compound	space group	case	method	remark	result	experiment
MgLaRu2Ge2	P4mm	-	LDA (VWN)	-	density of states within about 0.2 eV of the Fermi level 0.435 states/eV per atom	-
Ga4NAs3	Pmm2	lattice fixed to that of Ga4NP3	hybrid DFT (HSE06)	-	density of states within about 0.2 eV of the Fermi level 0.014 states/eV per atom	-
HfTiSi	P4/nmm	-	r2SCAN+rVV10	-	density of states within about 0.2 eV of the Fermi level 0.789 states/eV per atom	-
HfTi2In	P4/mmm	-	WC	-	density of states within about 0.2 eV of the Fermi level 0.979 states/eV per atom	-
ZrAl3-type Pd3In	I4/mmm	-1% uniaxial strain along [001]	r2SCAN+SOC	-	density of states within about 0.2 eV of the Fermi level 0.295 states/eV per atom; energy relative to the unstrained cell 0.372 meV/atom; uniaxial stress, positive in tension -0.706 GPa	-
LuScZnIn	I4/mmm	-3% (110) biaxial strain	DFT (PBEsol)	-	density of states within about 0.2 eV of the Fermi level 0.718 states/eV per atom; energy relative to the unstrained cell 9.508 meV/atom; mean in-plane stress, positive in tension -2.395 GPa	-
Ga4NP2Bi	Pmm2	-	DFT (PBEsol)	-	density of states within about 0.2 eV of the Fermi level 0.238 states/eV per atom	-
Y3Ir2Cu	P4/mmm	-	WC	doubtful	density of states within about 0.2 eV of the Fermi level 0.568 states/eV per atom	-
Pd2Sn3	P-3m1	on the lattice of Pd2Ga3	hybrid DFT (HSE06)	-	density of states within about 0.2 eV of the Fermi level 0.334 states/eV per atom	-
BaLaO	P4/nmm	-	r2SCAN+D3(BJ)-ATM	-	density of states within about 0.2 eV of the Fermi level 1.191 states/eV per atom	-
EuMnCoP2	I-4m2	-	DFT (r2SCAN)	doubtful: it relaxed to a cell whose proportions differ from the given one's by over 8%	density of states within about 0.2 eV of the Fermi level 0.454 states/eV per atom; spin polarisation near the Fermi level 47.52 %; largest spin moment on one atom 6.889 μB	-
full-Heusler ScCo2Sn	-	at p = 20 GPa	HISS	-	density of states within about 0.2 eV of the Fermi level 0.497 states/eV per atom; spin polarisation near the Fermi level -60.47 %; largest spin moment on one atom 1.668 μB	ScCo2Sn (Fm-3m) at ambient pressure: ordered moment 0.55 μB (for Co, magnetization at 5 K)
HfPdNi2Ge2	P4mm	+1% biaxial strain in the (001) plane	DFT (PBEsol)	-	density of states within about 0.2 eV of the Fermi level 1.002 states/eV per atom; Drude plasma energy (mean over directions) 3.515 eV; Drude plasma energy (in the basal plane) 3.831 eV; resistivity times mean free path, ρλ (mean over directions) 11.22 10⁻¹⁶ Ω m²; resistivity times mean free path, ρλ (in the basal plane) 9.730 10⁻¹⁶ Ω m²; resistivity times mean free path, ρλ (along c) 16.18 10⁻¹⁶ Ω m²	-
La2Y2PSbBi2	P2/m	-	DFT (r2SCAN)	-	density of states within about 0.2 eV of the Fermi level 0.110 states/eV per atom	-
Ta4NbW	C2/m	biaxially strained by +1.6% in the (010) plane, cell otherwise fixed	r2SCAN+D3(BJ)	-	density of states within about 0.2 eV of the Fermi level 1.125 states/eV per atom; energy relative to the unstrained cell 12.88 meV/atom; mean in-plane stress, positive in tension 7.172 GPa	-
Mg5Ti3	I4/mmm	-	rev-vdW-DF2	-	density of states within about 0.2 eV of the Fermi level 1.323 states/eV per atom	-
Ir2In2B	Immm	at p = 3 GPa	HSE12	-	density of states within about 0.2 eV of the Fermi level 0.253 states/eV per atom	-
TiRuCoGa	F-43m	at 8 GPa	DFT (LDA)	-	density of states within about 0.2 eV of the Fermi level 0.124 states/eV per atom	-
Ta2Pb	I4/mmm	-1.2% biaxial strain in the (110) plane	MS2	-	density of states within about 0.2 eV of the Fermi level 0.406 states/eV per atom; mean Fermi velocity 5.358 10⁵ m/s; energy relative to the unstrained cell 5.986 meV/atom; mean in-plane stress, positive in tension -4.139 GPa	-
L12 Pt3Ni	-	-	HISS	doubtful	density of states within about 0.2 eV of the Fermi level 0.621 states/eV per atom; spin polarisation near the Fermi level -53.19 %	-
FeB	P-6m2	+1.5% (11-20) biaxial strain	DFT (LDA)	-	density of states within about 0.2 eV of the Fermi level 0.443 states/eV per atom; mean Fermi velocity 3.608 10⁵ m/s; energy relative to the unstrained cell 7.100 meV/atom; mean in-plane stress, positive in tension 9.716 GPa	-
VWCN	Pmn21	-	DFT (LDA)	-	density of states within about 0.2 eV of the Fermi level 0.156 states/eV per atom	-
NbPt2	Immm	-	LAK	-	density of states within about 0.2 eV of the Fermi level 0.517 states/eV per atom; mean Fermi velocity 6.497 10⁵ m/s	-
Ti3Mo3Al2	Pmm2	-	DFT (PBEsol)	-	density of states within about 0.2 eV of the Fermi level 1.332 states/eV per atom; shear modulus (Hill average) 44.48 GPa; Young's modulus (Hill average) 122.7 GPa; Poisson's ratio (Hill average) 0.380; longitudinal speed of sound in a polycrystal 5.912 km/s; transverse speed of sound in a polycrystal 2.602 km/s	-
LaFe2Ge2	I4/mmm	+0.8% uniaxial strain parallel to [100]	optB86b-vdW	-	density of states within about 0.2 eV of the Fermi level 0.757 states/eV per atom	-
ZrNb2C2	Immm	-	WC	-	density of states within about 0.2 eV of the Fermi level 0.320 states/eV per atom	-
TaAu2Al	P63/mmc	-	vdW-DF2	-	density of states within about 0.2 eV of the Fermi level 0.665 states/eV per atom	-
TaAu5	C2/m	+3% (001) biaxial strain	DFT (PBEsol)	-	density of states within about 0.2 eV of the Fermi level 0.546 states/eV per atom; energy relative to the unstrained cell 18.41 meV/atom; mean in-plane stress, positive in tension 5.380 GPa	-
HfZn2	P6/mmm	-	hybrid DFT (HSE06)	-	density of states within about 0.2 eV of the Fermi level 0.437 states/eV per atom; mean Fermi velocity 6.269 10⁵ m/s	-
Ta4Nb4MnFe	Cmmm	+2.4% uniaxial strain along [010]	r2SCAN+SOC	-	density of states within about 0.2 eV of the Fermi level 0.691 states/eV per atom; uniaxial stress, positive in tension 5.125 GPa	-
HfTi3Zn2	P-3m1	-	hybrid DFT (HSE06)	-	density of states within about 0.2 eV of the Fermi level 0.311 states/eV per atom; spin polarisation near the Fermi level -22.54 %; largest spin moment on one atom 1.265 μB	-
Fr2WOCl5	I4mm	-	DFT (r2SCAN)	doubtful: the average over energy may be far from the value at the Fermi level itself, and can even change the other way	density of states within about 0.2 eV of the Fermi level 0.516 states/eV per atom	-